Relaxed structures from a DFT study of interstitial Ti in CdSe (P63mc)

They can include metastable forms and reference structures, such as a clean host or a free molecule. Learned potentials proposed many of the starting structures, and made any amorphous part.

A periodic cell (Cd24Se24Ti, charge +4), relaxed in r2SCAN+rVV10 with forces of up to 0.10 eV/Å left:
49
Lattice="8.6326 0 -7.0431 -4.3163 7.476 -7.0431 4.3163 7.476 7.0431" pbc="T T T"
Ti 4.543 7.455 -12.691
Se 4.383 4.963 -7.885
Se 2.021 8.741 -7.926
Se 6.484 8.819 -7.904
Cd 8.47 2.796 -7.269
Cd 6.458 6.335 -7.072
Cd 4.229 9.869 -7.081
Cd 2.304 6.308 -7.038
Cd 8.628 10.079 -7.005
Se 8.695 2.211 -4.574
Se 6.818 13.862 -4.64
Se 6.446 6.2 -4.455
Se -2.251 6.349 -4.521
Se 4.408 9.92 -4.465
Se 2.206 6.338 -4.427
Se 8.649 9.914 -4.39
Se 0.142 10.085 -4.351
Se 4.228 2.518 -4.327
Cd 6.341 1.308 -3.466
Cd 0.306 4.888 -3.5
Cd 4.306 5.02 -3.485
Cd 8.631 5.228 -3.525
Cd 6.505 8.664 -3.493
Cd 10.798 8.703 -3.492
Cd 4.21 12.3 -3.541
Cd 2.126 1.238 -3.379
Cd 2.258 8.777 -3.443
Cd -1.912 8.865 -3.417
Cd 8.651 12.285 -3.404
Cd 0.105 12.548 -3.403
Se 4.643 12.312 -0.965
Se 8.482 4.864 -0.948
Se 4.248 4.954 -0.862
Se 0.033 5.223 -0.929
Se 6.5 8.643 -0.871
Se 10.753 8.746 -0.815
Se 2.132 8.824 -0.829
Se 0.058 12.676 -0.688
Se 1.938 1.132 -0.625
Cd 10.55 6.184 -0.279
Cd 2.547 13.506 -0.253
Cd 6.39 6.184 0.025
Cd 4.37 9.847 0.045
Cd 4.191 2.514 0.078
Cd 2.237 6.351 0.051
Cd 8.539 9.958 0.081
Se 2.241 6.202 2.692
Se 6.564 6.281 2.683
Se 4.319 9.951 2.694

A periodic cell (Cd24Se24Ti, charge +3, atomic moments summing to 0.9 μB), relaxed in r2SCAN+rVV10 with forces of up to 0.12 eV/Å left:
49
Lattice="8.6326 0 -7.0431 -4.3163 7.476 -7.0431 4.3163 7.476 7.0431" pbc="T T T"
Ti 4.286 7.493 -13.157
Se 4.381 4.915 -7.866
Se 2.016 8.678 -7.902
Se 6.477 8.87 -7.864
Cd 2.269 6.223 -7
Cd 6.386 6.382 -7.011
Cd 4.195 9.852 -7.008
Cd 4.352 2.428 -6.925
Cd -0.107 9.957 -6.939
Cd 8.653 10.07 -6.927
Se 8.633 2.299 -4.551
Se 6.677 13.801 -4.581
Se -2.326 6.37 -4.524
Se 6.411 6.202 -4.397
Se 2.128 6.32 -4.39
Se 4.388 9.968 -4.396
Se 4.224 2.508 -4.296
Se 8.677 9.91 -4.302
Se 0.056 10.051 -4.314
Cd 8.571 4.953 -3.643
Cd -0.026 5.056 -3.645
Cd 4.357 12.459 -3.642
Cd 6.369 1.303 -3.46
Cd 4.24 5.021 -3.476
Cd 6.497 8.675 -3.47
Cd 2.218 8.789 -3.458
Cd 2.067 1.277 -3.414
Cd 10.821 8.648 -3.423
Cd -2.045 8.815 -3.416
Cd 8.663 12.352 -3.419
Cd 0.049 12.533 -3.432
Se 8.324 4.806 -1.005
Se -0.051 5.322 -1.005
Se 4.575 12.335 -1.007
Se 4.181 4.938 -0.838
Se 6.553 8.664 -0.833
Se 2.151 8.843 -0.824
Se 1.912 1.158 -0.669
Se 10.94 8.607 -0.687
Se -0.008 12.687 -0.692
Cd 10.388 5.978 -0.168
Cd -0.079 2.966 -0.131
Cd 2.535 13.504 -0.099
Cd 4.398 9.88 0.05
Cd 6.305 6.207 0.05
Cd 2.168 6.365 0.056
Se 2.152 6.171 2.707
Se 6.515 6.286 2.705
Se 4.257 10.007 2.706

A periodic cell (Cd24Se24Ti, charge +3, net moment 1 μB), relaxed in HSE06 with forces of up to 0.14 eV/Å left:
49
Lattice="8.6326 0 -7.0431 -4.3163 7.476 -7.0431 4.3163 7.476 7.0431" pbc="T T T"
Ti 4.508 7.393 -12.924
Se 4.401 4.94 -7.912
Se 2.046 8.718 -7.872
Se 6.491 8.823 -7.915
Cd 4.343 2.451 -6.969
Cd 2.303 6.252 -7.032
Cd 6.439 6.344 -7.047
Cd 4.252 9.876 -7.033
Cd 8.652 10.045 -6.978
Cd -0.075 10.001 -6.922
Se -2.273 6.346 -4.593
Se 6.705 13.873 -4.557
Se 8.61 2.268 -4.546
Se 6.474 6.191 -4.43
Se 2.194 6.339 -4.415
Se 4.414 9.946 -4.419
Se 8.67 9.925 -4.353
Se 4.226 2.537 -4.333
Se 0.074 10.073 -4.297
Cd 0.19 4.951 -3.569
Cd 8.634 4.985 -3.61
Cd 4.413 12.425 -3.649
Cd 4.301 5.036 -3.482
Cd 6.524 8.657 -3.482
Cd -2.047 8.846 -3.461
Cd 2.235 8.806 -3.459
Cd 8.628 12.35 -3.457
Cd 2.118 1.258 -3.41
Cd 6.336 1.349 -3.417
Cd 10.804 8.683 -3.448
Cd 0.081 12.555 -3.404
Se 8.442 4.848 -0.977
Se 0.008 5.236 -0.97
Se 4.627 12.321 -1.012
Se 4.245 4.968 -0.845
Se 6.556 8.653 -0.848
Se 10.885 8.664 -0.76
Se 2.171 8.822 -0.829
Se 2 1.183 -0.662
Se 0.037 12.669 -0.663
Cd 2.559 13.538 -0.309
Cd 10.478 6.098 -0.162
Cd -0.086 2.852 -0.147
Cd 4.41 9.868 0.035
Cd 6.382 6.198 0.057
Cd 2.21 6.345 0.055
Se 2.198 6.196 2.703
Se 6.569 6.263 2.716
Se 4.299 9.969 2.687

A periodic cell (Cd24Se24Ti, charge +2, net moment 2 μB), relaxed in HSE06:
49
Lattice="8.6326 0 -7.0431 -4.3163 7.476 -7.0431 4.3163 7.476 7.0431" pbc="T T T"
Ti 4.298 7.483 -13.167
Cd 4.332 4.905 -10.464
Se 4.365 4.925 -7.859
Se 2.041 8.694 -7.885
Se 6.461 8.836 -7.877
Cd 2.245 6.227 -7.005
Cd 6.397 6.356 -7.005
Cd -0.114 9.949 -6.957
Cd 4.212 9.884 -7.005
Cd 8.638 10.05 -6.952
Cd 4.347 2.425 -6.941
Se 8.615 2.365 -4.504
Se -2.287 6.335 -4.483
Se 6.614 13.779 -4.495
Se 6.426 6.215 -4.385
Se 2.14 6.3 -4.385
Se 4.368 9.97 -4.386
Se 4.241 2.503 -4.31
Se 8.668 9.935 -4.32
Se 0.038 10.029 -4.328
Cd 8.587 4.95 -3.617
Cd -0.031 5.052 -3.626
Cd 4.363 12.476 -3.63
Cd 6.387 1.297 -3.451
Cd 4.257 5.009 -3.479
Cd 6.499 8.694 -3.477
Cd 2.201 8.778 -3.466
Cd 0.034 12.515 -3.464
Cd 2.087 1.266 -3.423
Cd 10.813 8.678 -3.437
Cd -2.081 8.806 -3.443
Se 8.395 4.852 -0.97
Se -0.044 5.27 -0.977
Se 4.522 12.36 -0.978
Se 4.201 4.947 -0.837
Se 6.529 8.672 -0.836
Se 2.152 8.822 -0.827
Se -0.004 12.608 -0.762
Se 1.968 1.19 -0.724
Se 10.901 8.644 -0.731
Cd -0.066 2.908 -0.111
Cd 10.467 6.016 -0.114
Cd 2.466 13.525 -0.095
Cd 6.334 6.203 0.039
Cd 2.165 6.345 0.048
Cd 4.382 9.9 0.044
Se 2.147 6.201 2.696
Se 6.502 6.271 2.688
Se 4.277 10.005 2.695

A periodic cell (Cd24Se24Ti, charge +1, net moment 3 μB), relaxed in HSE06:
49
Lattice="8.6326 0 -7.0431 -4.3163 7.476 -7.0431 4.3163 7.476 7.0431" pbc="T T T"
Ti 4.311 7.496 -13.226
Cd 4.324 4.907 -10.456
Se 4.357 4.918 -7.842
Se 2.046 8.705 -7.845
Se 6.469 8.814 -7.848
Cd 4.358 2.416 -6.963
Cd 2.236 6.225 -6.996
Cd 6.404 6.329 -6.993
Cd 4.23 9.896 -6.996
Cd 8.626 10.074 -6.966
Se 8.612 2.329 -4.456
Se -2.295 6.327 -4.465
Se 6.449 6.197 -4.37
Se 2.124 6.294 -4.371
Se 4.363 9.975 -4.371
Se 6.6 13.781 -4.447
Se 4.254 2.513 -4.334
Se 8.651 9.936 -4.334
Se 0.025 10.032 -4.326
Cd 8.613 4.901 -3.624
Cd -0.067 5.055 -3.619
Cd 4.384 12.493 -3.625
Cd 4.26 5.013 -3.491
Cd 6.493 8.685 -3.483
Cd 10.799 8.68 -3.458
Cd 2.188 8.779 -3.474
Cd 0.037 12.521 -3.455
Cd 2.096 1.285 -3.447
Cd 6.374 1.292 -3.416
Cd -2.086 8.785 -3.421
Se 8.414 4.856 -0.97
Se -0.047 5.234 -0.967
Se 4.511 12.365 -0.971
Se 2.035 1.221 -0.783
Se 4.214 4.971 -0.85
Se 10.876 8.644 -0.787
Se 6.518 8.682 -0.843
Se 2.133 8.819 -0.836
Se -0.009 12.605 -0.786
Cd -0.045 2.846 -0.092
Cd 10.481 6.044 -0.071
Cd 2.45 13.574 -0.102
Cd 6.357 6.208 0.037
Cd 2.152 6.337 0.042
Cd 4.362 9.908 0.035
Cd 4.211 2.504 0.086
Se 2.149 6.194 2.681
Se 6.508 6.276 2.68
Se 4.267 10.008 2.678

A periodic cell (Cd24Se24Ti, net moment 4 μB), relaxed in HSE06:
49
Lattice="8.6326 0 -7.0431 -4.3163 7.476 -7.0431 4.3163 7.476 7.0431" pbc="T T T"
Ti 4.315 7.469 -13.249
Cd 4.34 4.923 -10.474
Se 4.354 4.931 -7.857
Se 2.081 8.702 -7.857
Se 6.483 8.783 -7.862
Cd 4.355 2.425 -6.974
Cd 2.23 6.225 -7.001
Cd 6.43 6.297 -7.006
Cd -0.092 9.945 -6.966
Cd 4.263 9.89 -6.995
Cd 8.651 10.037 -6.975
Se 8.627 2.364 -4.465
Se -2.258 6.312 -4.454
Se 6.464 6.205 -4.379
Se 2.154 6.278 -4.375
Se 4.367 9.973 -4.372
Se 6.611 13.774 -4.448
Se 4.288 2.5 -4.339
Se 8.665 9.942 -4.338
Se 0.029 10.01 -4.332
Cd 8.63 4.908 -3.623
Cd -0.048 5.044 -3.629
Cd 4.408 12.5 -3.621
Cd 2.131 1.265 -3.464
Cd 4.287 4.999 -3.49
Cd 6.504 8.691 -3.49
Cd 10.812 8.68 -3.468
Cd 2.196 8.767 -3.481
Cd 0.05 12.501 -3.463
Cd 6.422 1.281 -3.432
Cd -2.101 8.775 -3.44
Se 8.46 4.855 -0.964
Se -0.026 5.178 -0.967
Se 4.498 12.366 -0.96
Se 2.067 1.202 -0.806
Se 4.245 4.948 -0.849
Se 6.52 8.671 -0.848
Se 10.843 8.656 -0.809
Se 2.16 8.779 -0.84
Se 0.009 12.544 -0.804
Cd -0.034 2.78 -0.117
Cd 10.529 6.057 -0.092
Cd 2.426 13.561 -0.098
Cd 6.388 6.195 0.025
Cd 2.168 6.295 0.028
Cd 4.37 9.903 0.033
Se 2.169 6.196 2.671
Se 6.519 6.254 2.666
Se 4.298 9.991 2.675

A periodic cell (Cd24Se24Ti, charge +4), relaxed in DD-RSH-CAM with forces of up to 0.13 eV/Å left:
49
Lattice="8.6326 0 -7.0431 -4.3163 7.476 -7.0431 4.3163 7.476 7.0431" pbc="T T T"
Ti 4.503 7.558 -12.737
Se 4.386 4.91 -7.897
Se 2.029 8.706 -7.921
Se 6.469 8.817 -7.889
Cd 6.409 6.332 -7.06
Cd 4.213 9.889 -7.082
Cd 2.313 6.263 -7.043
Cd -0.127 9.939 -6.97
Cd 8.652 10.006 -6.981
Se 6.853 13.9 -4.663
Se 8.687 2.231 -4.571
Se -2.321 6.409 -4.574
Se 4.426 9.95 -4.469
Se 6.431 6.215 -4.445
Se 2.226 6.347 -4.432
Se 8.683 9.901 -4.358
Se 0.142 10.059 -4.36
Se 4.214 2.518 -4.32
Cd 6.322 1.325 -3.454
Cd 0.304 4.931 -3.51
Cd 4.304 5.019 -3.469
Cd 8.63 5.266 -3.532
Cd 6.513 8.683 -3.488
Cd 2.282 8.79 -3.459
Cd 4.214 12.331 -3.549
Cd 2.092 1.253 -3.401
Cd 10.826 8.7 -3.429
Cd -1.897 8.868 -3.389
Cd 8.663 12.291 -3.425
Cd 0.1 12.515 -3.425
Se 8.457 4.877 -0.962
Se 4.613 12.334 -0.969
Se 0.014 5.284 -0.945
Se 6.517 8.642 -0.862
Se 4.238 4.92 -0.845
Se 2.174 8.816 -0.84
Se 10.861 8.681 -0.73
Se 0.047 12.587 -0.723
Se 1.888 1.114 -0.612
Cd 10.574 6.087 -0.285
Cd 2.486 13.464 -0.266
Cd -0.132 2.878 -0.24
Cd 6.365 6.187 0.031
Cd 4.396 9.87 0.044
Cd 2.248 6.354 0.051
Cd 8.598 9.899 0.087
Se 2.249 6.219 2.698
Se 6.546 6.29 2.688
Se 4.298 9.99 2.7

A periodic cell (Cd24Se24Ti, charge +3, net moment 1 μB), relaxed in DD-RSH-CAM:
49
Lattice="8.6326 0 -7.0431 -4.3163 7.476 -7.0431 4.3163 7.476 7.0431" pbc="T T T"
Ti 4.398 7.462 -13.078
Se 4.44 4.909 -7.901
Se 2.033 8.682 -7.891
Se 6.495 8.857 -7.907
Cd 2.333 6.221 -7.034
Cd 6.432 6.383 -7.033
Cd 4.222 9.848 -7.031
Cd 4.375 2.428 -6.934
Cd -0.08 9.974 -6.928
Cd 8.663 10.053 -6.937
Se 8.621 2.297 -4.566
Se -2.321 6.38 -4.63
Se 6.696 13.836 -4.569
Se 6.461 6.196 -4.418
Se 2.193 6.341 -4.419
Se 4.42 9.941 -4.417
Se 4.241 2.533 -4.309
Se 8.691 9.915 -4.307
Se 0.077 10.06 -4.304
Cd 4.43 12.426 -3.657
Cd 0.111 5.024 -3.633
Cd 8.618 4.963 -3.633
Cd 4.292 5.035 -3.465
Cd 6.527 8.657 -3.464
Cd -2.039 8.823 -3.461
Cd 2.24 8.802 -3.455
Cd 8.667 12.364 -3.453
Cd 2.111 1.27 -3.424
Cd 6.366 1.322 -3.444
Cd 10.833 8.676 -3.411
Cd 0.08 12.542 -3.424
Se 8.382 4.813 -0.999
Se -0.001 5.318 -1.012
Se 4.644 12.311 -1.017
Se 4.218 4.957 -0.826
Se 6.585 8.641 -0.825
Se 2.182 8.851 -0.821
Se 1.975 1.18 -0.683
Se 10.986 8.605 -0.675
Se 0.035 12.672 -0.682
Cd 2.576 13.527 -0.282
Cd -0.037 2.954 -0.154
Cd 10.443 5.991 -0.165
Cd 6.356 6.184 0.075
Cd 2.205 6.381 0.068
Cd 4.435 9.869 0.05
Se 2.189 6.198 2.721
Se 6.57 6.264 2.728
Se 4.29 9.999 2.705

A periodic cell (Cd24Se24Ti, charge +2, net moment 2 μB), relaxed in DD-RSH-CAM:
49
Lattice="8.6326 0 -7.0431 -4.3163 7.476 -7.0431 4.3163 7.476 7.0431" pbc="T T T"
Ti 4.3 7.487 -13.15
Cd 4.329 4.908 -10.466
Se 4.369 4.923 -7.86
Se 2.038 8.692 -7.884
Se 6.461 8.839 -7.879
Cd 2.249 6.226 -7.004
Cd 6.397 6.359 -7.005
Cd -0.114 9.949 -6.958
Cd 4.21 9.881 -7.004
Cd 8.637 10.054 -6.954
Cd 4.347 2.424 -6.942
Se 8.613 2.374 -4.504
Se -2.28 6.33 -4.49
Se 6.604 13.776 -4.501
Se 6.425 6.215 -4.384
Se 2.139 6.301 -4.384
Se 4.369 9.97 -4.385
Se 4.242 2.503 -4.311
Se 8.668 9.935 -4.321
Se 0.038 10.03 -4.328
Cd 8.587 4.952 -3.617
Cd -0.03 5.052 -3.625
Cd 4.363 12.475 -3.63
Cd 6.387 1.296 -3.451
Cd 4.256 5.009 -3.479
Cd 6.5 8.693 -3.477
Cd 2.201 8.779 -3.466
Cd 0.035 12.514 -3.458
Cd 2.088 1.267 -3.423
Cd 10.812 8.678 -3.435
Cd -2.083 8.804 -3.445
Se 8.383 4.845 -0.973
Se -0.044 5.278 -0.979
Se 4.534 12.353 -0.982
Se 4.198 4.946 -0.836
Se 6.531 8.67 -0.837
Se 2.152 8.826 -0.827
Se -0.005 12.616 -0.755
Se 1.972 1.187 -0.725
Se 10.901 8.637 -0.727
Cd -0.063 2.912 -0.117
Cd 10.455 6.01 -0.119
Cd 2.477 13.523 -0.104
Cd 6.331 6.203 0.041
Cd 2.164 6.348 0.049
Cd 4.385 9.898 0.046
Se 2.149 6.201 2.699
Se 6.501 6.271 2.69
Se 4.276 10.005 2.698

A periodic cell (Cd24Se24Ti, charge +1, net moment 3 μB), relaxed in DD-RSH-CAM with forces of up to 0.12 eV/Å left:
49
Lattice="8.6326 0 -7.0431 -4.3163 7.476 -7.0431 4.3163 7.476 7.0431" pbc="T T T"
Ti 4.304 7.488 -13.157
Cd 4.323 4.909 -10.462
Se 4.36 4.924 -7.853
Se 2.039 8.699 -7.855
Se 6.465 8.821 -7.862
Cd 4.351 2.422 -6.959
Cd 2.244 6.225 -6.992
Cd 6.399 6.338 -6.992
Cd 4.222 9.883 -6.992
Cd 8.63 10.065 -6.96
Se 8.611 2.341 -4.502
Se -2.29 6.325 -4.504
Se 6.601 13.783 -4.487
Se 6.443 6.203 -4.372
Se 2.132 6.297 -4.372
Se 4.361 9.974 -4.372
Se 4.254 2.507 -4.328
Se 8.659 9.938 -4.327
Se 0.022 10.04 -4.321
Cd 8.607 4.922 -3.627
Cd -0.049 5.05 -3.628
Cd 4.376 12.486 -3.628
Cd 4.261 5.012 -3.487
Cd 6.493 8.688 -3.482
Cd 2.188 8.78 -3.476
Cd 2.096 1.281 -3.437
Cd 6.377 1.294 -3.421
Cd 10.805 8.679 -3.445
Cd -2.086 8.785 -3.43
Cd 0.039 12.528 -3.444
Se 8.376 4.83 -0.983
Se -0.047 5.278 -0.986
Se 4.55 12.343 -0.985
Se 4.208 4.961 -0.846
Se 6.523 8.675 -0.842
Se 2.136 8.823 -0.837
Se 1.992 1.196 -0.738
Se 10.905 8.632 -0.74
Se -0.002 12.638 -0.738
Cd -0.049 2.9 -0.118
Cd 10.436 6.018 -0.097
Cd 2.499 13.545 -0.121
Cd 6.345 6.207 0.039
Cd 2.158 6.345 0.04
Cd 4.369 9.899 0.039
Cd 4.208 2.498 0.089
Se 2.153 6.199 2.687
Se 6.505 6.276 2.686
Se 4.272 10 2.687

A periodic cell (Cd24Se24Ti, net moment 4 μB), relaxed in DD-RSH-CAM:
49
Lattice="8.6326 0 -7.0431 -4.3163 7.476 -7.0431 4.3163 7.476 7.0431" pbc="T T T"
Ti 4.315 7.469 -13.229
Cd 4.34 4.928 -10.48
Se 4.356 4.929 -7.86
Se 2.079 8.701 -7.86
Se 6.482 8.786 -7.866
Cd 4.358 2.424 -6.975
Cd 2.232 6.224 -7.002
Cd 6.43 6.299 -7.006
Cd -0.094 9.944 -6.968
Cd 4.261 9.889 -6.996
Cd 8.65 10.04 -6.976
Se 8.627 2.376 -4.472
Se -2.248 6.306 -4.461
Se 6.601 13.768 -4.453
Se 6.464 6.205 -4.378
Se 2.154 6.279 -4.374
Se 4.368 9.973 -4.371
Se 4.289 2.498 -4.339
Se 8.666 9.944 -4.339
Se 0.027 10.01 -4.333
Cd 8.63 4.91 -3.622
Cd -0.046 5.044 -3.628
Cd 4.405 12.499 -3.62
Cd 2.131 1.265 -3.459
Cd 4.287 4.997 -3.49
Cd 6.506 8.691 -3.49
Cd 10.811 8.679 -3.463
Cd 2.195 8.768 -3.481
Cd 0.051 12.501 -3.459
Cd 6.427 1.279 -3.438
Cd -2.105 8.772 -3.446
Se 8.455 4.852 -0.966
Se -0.026 5.185 -0.969
Se 4.504 12.362 -0.962
Se 2.062 1.199 -0.799
Se 4.243 4.947 -0.849
Se 6.521 8.669 -0.848
Se 10.849 8.653 -0.803
Se 2.159 8.781 -0.84
Se 0.01 12.549 -0.798
Cd -0.033 2.783 -0.119
Cd 10.527 6.056 -0.094
Cd 2.428 13.56 -0.101
Cd 6.387 6.193 0.025
Cd 2.167 6.297 0.029
Cd 4.371 9.902 0.034
Se 2.171 6.196 2.673
Se 6.518 6.256 2.668
Se 4.297 9.99 2.677

A periodic cell (Cd24Se24Ti, net moment 2 μB), relaxed in DD-RSH-CAM:
49
Lattice="8.6326 0 -7.0431 -4.3163 7.476 -7.0431 4.3163 7.476 7.0431" pbc="T T T"
Ti 4.319 7.467 -13.167
Cd 4.346 4.913 -10.469
Se 4.384 4.901 -7.858
Se 2.036 8.676 -7.863
Se 6.474 8.823 -7.865
Cd 4.372 2.404 -6.959
Cd 2.269 6.213 -6.999
Cd 6.41 6.334 -7.006
Cd 4.224 9.858 -6.997
Cd -0.109 9.952 -6.951
Cd 8.638 10.06 -6.957
Se 8.646 2.326 -4.533
Se -2.275 6.32 -4.529
Se 6.628 13.782 -4.504
Se 6.461 6.198 -4.388
Se 2.159 6.288 -4.381
Se 4.373 9.962 -4.381
Se 4.277 2.491 -4.325
Se 8.681 9.932 -4.321
Se 0.041 10.041 -4.313
Cd 8.622 4.908 -3.645
Cd -0.033 5.05 -3.642
Cd 4.4 12.481 -3.644
Cd 4.287 4.997 -3.491
Cd 6.509 8.685 -3.489
Cd 10.827 8.672 -3.45
Cd 2.197 8.77 -3.476
Cd 2.117 1.269 -3.432
Cd 6.421 1.293 -3.429
Cd -2.07 8.774 -3.434
Cd 0.05 12.527 -3.428
Se 8.359 4.795 -1.01
Se -0.035 5.286 -1.008
Se 4.594 12.312 -1.005
Se 4.208 4.941 -0.853
Se 6.55 8.645 -0.848
Se 10.915 8.61 -0.758
Se 2.151 8.822 -0.836
Se 2.009 1.169 -0.741
Se 0.006 12.632 -0.727
Cd -0.037 2.891 -0.161
Cd 2.534 13.511 -0.151
Cd 10.418 6.001 -0.121
Cd 6.35 6.182 0.038
Cd 2.171 6.332 0.036
Cd 4.394 9.875 0.039
Se 2.169 6.19 2.683
Se 6.521 6.266 2.686
Se 4.296 9.998 2.684

A periodic cell (Cd24Se24Ti, charge +3, net moment 1 μB), relaxed in HSE06:
49
Lattice="8.6326 0 -7.0431 -4.3163 7.476 -7.0431 4.3163 7.476 7.0431" pbc="T T T"
Ti 4.402 7.461 -13.077
Se 4.433 4.911 -7.905
Se 2.042 8.686 -7.89
Se 6.495 8.85 -7.911
Cd 2.328 6.222 -7.035
Cd 6.429 6.378 -7.032
Cd 4.228 9.851 -7.03
Cd 4.382 2.428 -6.939
Cd -0.073 9.976 -6.93
Cd 8.663 10.047 -6.939
Se 8.616 2.3 -4.56
Se -2.316 6.376 -4.623
Se 6.692 13.837 -4.56
Se 6.457 6.202 -4.417
Se 2.193 6.34 -4.419
Se 4.42 9.944 -4.415
Se 4.244 2.534 -4.314
Se 8.693 9.916 -4.311
Se 0.075 10.056 -4.306
Cd 4.418 12.428 -3.653
Cd 0.116 5.018 -3.626
Cd 8.616 4.973 -3.629
Cd 4.29 5.035 -3.464
Cd 6.528 8.663 -3.462
Cd -2.046 8.825 -3.466
Cd 2.24 8.803 -3.456
Cd 8.664 12.366 -3.457
Cd 2.114 1.269 -3.429
Cd 6.364 1.322 -3.441
Cd 10.836 8.673 -3.412
Cd 0.078 12.538 -3.427
Se 8.394 4.82 -0.993
Se -0.002 5.303 -1.004
Se 4.628 12.32 -1.012
Se 4.224 4.958 -0.829
Se 6.584 8.649 -0.825
Se 2.182 8.844 -0.822
Se 1.985 1.185 -0.689
Se 10.986 8.605 -0.679
Se 0.034 12.664 -0.687
Cd 2.565 13.535 -0.27
Cd 10.454 5.994 -0.152
Cd -0.033 2.94 -0.148
Cd 4.431 9.871 0.047
Cd 6.36 6.189 0.071
Cd 2.205 6.374 0.064
Se 2.189 6.197 2.715
Se 6.563 6.264 2.721
Se 4.293 9.997 2.7

A periodic cell (Cd24Se24Ti, charge +3, net moment 1 μB), relaxed in DD-RSH-CAM with forces of up to 0.13 eV/Å left:
49
Lattice="8.6326 0 -7.0431 -4.3163 7.476 -7.0431 4.3163 7.476 7.0431" pbc="T T T"
Ti 4.376 7.476 -13.099
Se 4.447 4.899 -7.901
Se 2.026 8.678 -7.893
Se 6.496 8.865 -7.908
Cd 2.341 6.218 -7.034
Cd 6.428 6.391 -7.031
Cd 4.215 9.841 -7.03
Cd 4.396 2.415 -6.934
Cd -0.088 9.969 -6.927
Cd 8.664 10.061 -6.932
Se 8.621 2.303 -4.571
Se -2.329 6.385 -4.647
Se 6.69 13.831 -4.574
Se 6.461 6.194 -4.417
Se 2.193 6.343 -4.419
Se 4.424 9.939 -4.416
Se 4.238 2.533 -4.309
Se 8.696 9.912 -4.3
Se 0.078 10.061 -4.303
Cd 4.436 12.426 -3.661
Cd 0.096 5.035 -3.646
Cd 8.619 4.956 -3.64
Cd 4.291 5.035 -3.463
Cd 6.529 8.656 -3.463
Cd -2.037 8.817 -3.463
Cd 2.241 8.804 -3.455
Cd 8.674 12.367 -3.454
Cd 2.107 1.272 -3.422
Cd 6.366 1.321 -3.448
Cd 10.835 8.674 -3.384
Cd 0.08 12.542 -3.422
Se 8.362 4.8 -1.007
Se -0.001 5.345 -1.023
Se 4.657 12.304 -1.021
Se 4.212 4.954 -0.824
Se 6.594 8.639 -0.822
Se 2.181 8.857 -0.819
Se 1.966 1.178 -0.683
Se 0.032 12.679 -0.682
Se 11.023 8.585 -0.643
Cd 2.585 13.521 -0.286
Cd -0.028 2.982 -0.158
Cd 10.427 5.97 -0.17
Cd 6.35 6.182 0.08
Cd 2.206 6.389 0.073
Cd 4.439 9.866 0.053
Se 2.19 6.201 2.727
Se 6.571 6.265 2.733
Se 4.283 9.999 2.71
